When unstrained GeO2 (rutile, P42/mnm) is measured, the band gap is 4.68 eV (10 K, optical absorption). With HSE06, we obtain for beta-cristobalite-type germanium(IV) oxide (I$\bar{4}$2d, No. 122) ((001) plane strained biaxially by +1%) a calculated band gap of 5.7 eV.